crystal  symmetry  system  functional  result  experimental value
In$_{2}$SiGeO$_{7}$  Cm  +1.6% uniaxial strain along [001], other dimensions held  GGA-PBEsol  E$_{strained}$ − E$_{unstrained}$ 1.727 meV atom⁻¹; σ (uniaxial, tension positive) 3.227 GPa  -
ordered In$_{0.5}$Al$_{0.5}$P  R3m  at 8 GPa  GGA-PBE  mean atomic volume 21.4 Å³/atom  -
InBN$_{2}$  P$\bar{6}$m2  -  DFT-LDA  average DOS within approximately ±0.2 eV of the Fermi level 0.099 states/eV per atom  -
Ga$_{2}$O$_{3}$  R$\bar{3}$c  on the lattice of Sc2O3  GGA-PBE  conduction-band effective mass 0.11 m_e  Ga2O3 (β, C2/m): electron mass = 0.28 m_e (isotropic average, n-type, optical Hall effect)
GaAlNP  P3m1  +4.5% shear strain between [11-20] and [1-100]  GGA-PBE  mean NN distance 2.070 angstrom; min. Al–1NN distance 2.028 angstrom; largest Al–ligand distance in the first coordination shell 2.108 angstrom  -
ZrWTaC3  P3m1  on the lattice of TiWTaC3  GGA-PBEsol  average DOS within approximately ±0.2 eV of the Fermi level 0.313 states/eV per atom  -
Mn$_{4}$TiSnO$_{8}$  I$\bar{4}$m2  -  r²SCAN  calculated E$_{g}$ sampled on the k-grid (possibly larger than the full-zone gap, set to 0 when less than 0.1 eV) 0.59 eV  -
LaLuAl$_{2}$O$_{6}$  I$\bar{4}$2m  +2.4% biaxial strain in the (100) plane  GGA-PBEsol  conduction-band effective mass 0.73 m_e  -
Bi3AsO7  P-1  -0.5% biaxial strain in the (001) plane  DFT-LDA  calculated E$_{gap}$ 1.89 eV  -
Sc2Ru3Ni3C2  P-4m2  +2% biaxial strain in the (001) plane, other dimensions held  GGA-PBE  average DOS within approximately ±0.2 eV of the Fermi level 0.678 states/eV per atom; E$_{strained}$ − E$_{unstrained}$ 14.62 meV atom⁻¹; mean biaxial stress (tension positive) 8.799 GPa  -
MgSiO$_{3}$  Pbcn  -  DFT-LDA  mean atomic volume 10.5 Å³/atom  volume = 11.19 Å³/atom (diffraction)
B$_{2}$NAs  R3m  -  GFN1-xTB (tight binding)  frequency of the lowest Γ-point optical mode (negative values denote imaginary frequencies) 225.2 cm⁻¹  -